DFT results

| compound | symmetry | case | functional | remark | result | measured |
|---|---|---|---|---|---|---|
| Sn₄Ag₃ | C2/m, no. 12 | - | r²SCAN | - | a 13.26 angstrom; b-axis lattice constant 4.431 angstrom; length of lattice vector c 5.877 angstrom; D_calc 8.078 g/cm3; mean nearest-neighbour distance 2.862 angstrom; β (conventional cell) 108.1 degrees | - |
| Ni₄PdCo₂Fe | P4̄m2, no. 115 | gold dopant on a nickel site (Au_{Ni}) (next to 4 Co, 4 Ni and 4 Pd), 1 out of 16 | r²SCAN | - | a 3.665 angstrom; length of lattice vector c 6.930 angstrom; avg. dopant–NN distance (12 neighbors) 2.641 angstrom; change in average atomic volume 2.167 % | - |
| AuPdSrSi₂ | I4̄m2, no. 119 | - | r²SCAN | - | a 4.375 angstrom; length of lattice vector c 9.985 angstrom; D_calc 7.771 g/cm3; mean nearest-neighbour distance 2.648 angstrom; minimum distance between any two atoms 2.425 angstrom | - |
| delta-Al₃Pd₂ | P3̄m1, no. 164 | calcium dopant on a palladium site (Ca_{Pd}), 1 out of 18 | r²SCAN | - | a 4.263 angstrom; length of lattice vector c 5.193 angstrom; avg. dopant–NN distance (11 neighbors) 2.996 angstrom; change in average atomic volume 2.801 % | - |
| BaSi₆ | Cmcm, no. 63 | indium dopant on a silicon site (In_{Si}) (site 2 of 3), 1 out of 36 | r²SCAN | - | a 4.479 angstrom; b-axis lattice constant 10.50 angstrom; length of lattice vector c 12.15 angstrom; avg. dopant–NN distance (4 neighbors) 2.597 angstrom; change in average atomic volume 1.738 % | - |
| Ba₇F₁₂Cl₂ | P6̄, no. 174 | - | r²SCAN | - | a 10.64 angstrom; length of lattice vector c 4.167 angstrom | a = 10.635, c = 4.175 Å (single crystal, 294 K, single-crystal X-ray diffraction) |
| ordered ZnSe₀.₁₂₅Te₀.₈₇₅ | Pmm2, no. 25 | - | r²SCAN | - | a 4.290 angstrom; b-axis lattice constant 8.579 angstrom; length of lattice vector c 12.09 angstrom | - |
| W₃TaSe₆Te₂ | P3m1, no. 156 | antimony dopant on a tellurium site (Sb_{Te}) (next to 3 Ta), 1 out of 6 | r²SCAN+D3(BJ) | - | a 3.348 angstrom; length of lattice vector c 26.97 angstrom; avg. dopant–NN distance (3 neighbors) 2.952 angstrom; change in average atomic volume -1.147 % | - |
| GST-147 (GeSb₄Te₇) | P3m1, no. 156 | - | r²SCAN+rVV10 | - | a 8.536 angstrom; length of lattice vector c 24.13 angstrom | - |
| Al7As4Sb3 | Imm2 | - | GGA-PBEsol | - | a 4.161 angstrom; b-axis lattice constant 29.14 angstrom; length of lattice vector c 5.864 angstrom | - |
| IrScLiSb | F4̄3m, no. 216 | sodium dopant on a lithium site (Na_{Li}), doped with 12.5% sodium | HSE | - | a 6.414 angstrom; avg. dopant–NN distance (8 neighbors) 2.812 angstrom; change in average atomic volume 1.047 % | - |
| Ti5Sn3 | P63/mcm | Pb substituting for Ti (8-fold site), 1 in 20 | r²SCAN | - | a 8.112 angstrom; length of lattice vector c 5.458 angstrom; avg. dopant–NN distance (8 neighbors) 2.918 angstrom; change in average atomic volume 2.402 % | - |
| MnAgNaTe₂ | P3m1, no. 156 | - | r²SCAN | not the ground state | a 4.565 angstrom; length of lattice vector c 7.700 angstrom | - |
| W₂TaS₅Se | Cm, no. 8 | phosphorus dopant on a sulfur site (P_{S}) (site 3 of 3), doped with 5% phosphorus | r²SCAN+D3(BJ) | - | a 5.625 angstrom; b-axis lattice constant 9.771 angstrom; length of lattice vector c 6.383 angstrom; avg. dopant–NN distance (3 neighbors) 2.422 angstrom; change in average atomic volume -0.413 % | - |
| Al₅GaN₆ | P3m1, no. 156 | - | r²SCAN | - | a 3.118 angstrom; length of lattice vector c 15.05 angstrom | - |
| ZnLa₂N₂ | I4/mmm, no. 139 | aluminum dopant on a zinc site (Al_{Zn}), 1 out of 5 | r²SCAN | - | a 3.780 angstrom; length of lattice vector c 12.66 angstrom; avg. dopant–NN distance (2 neighbors) 2.034 angstrom; change in average atomic volume 0.003 % | - |
| Ni₁₆La₇ | Fmm2, no. 42 | cobalt dopant on a nickel site (Co_{Ni}) (6-fold site), 1 out of 32 | r²SCAN | - | a 10.27 angstrom; b-axis lattice constant 10.29 angstrom; length of lattice vector c 14.35 angstrom; avg. dopant–NN distance (6 neighbors) 2.477 angstrom; change in average atomic volume -0.139 % | - |
| B2 RuAl | Pm-3m | Mg substituting for Ru, 1 in 32 | r²SCAN | - | a 2.989 angstrom; avg. dopant–NN distance (8 neighbors) 2.717 angstrom; change in average atomic volume 0.669 % | - |
| Sc₈As₃Se₄ | C2/m, no. 12 | tin dopant on an arsenic site (Sn_{As}) (site 2 of 2), 1 out of 6 | r²SCAN | - | a 10.89 angstrom; b-axis lattice constant 10.90 angstrom; length of lattice vector c 7.695 angstrom; avg. dopant–NN distance (6 neighbors) 2.801 angstrom; change in average atomic volume 1.917 % | - |
| ordered Sn₀.₀₆₂₅Si₀.₄₃₇₅Ge₀.₅ | P3m1, no. 156 | bismuth dopant on a silicon site (Bi_{Si}) (site 1 of 3), doped with 14.3% bismuth | r²SCAN | - | a 8.083 angstrom; length of lattice vector c 6.603 angstrom; avg. dopant–NN distance (4 neighbors) 2.747 angstrom; change in average atomic volume 5.668 % | - |
| D0c AlPt₃ | - | germanium dopant on a platinum site (Ge_{Pt}) (site 1 of 2), doped with 16.7% germanium | r²SCAN | - | a 5.557 angstrom; length of lattice vector c 7.830 angstrom; avg. dopant–NN distance (12 neighbors) 2.776 angstrom; change in average atomic volume 2.429 % | - |
| ordered Sn₀.₂₅Ge₀.₇₅Te | R3m, no. 160 | - | r²SCAN | - | a 8.533 angstrom; length of lattice vector c 11.26 angstrom | - |
| ZrSe2 | P4/nmm | Bi substituting for Se (8-fold site), 1 in 16 | r²SCAN | - | a 4.272 angstrom; length of lattice vector c 7.267 angstrom; avg. dopant–NN distance (8 neighbors) 3.001 angstrom; change in average atomic volume 1.281 % | - |
| AgSrSi | P6₃/mmc, no. 194 | - | r²SCAN | - | a 4.334 angstrom; length of lattice vector c 9.317 angstrom | - |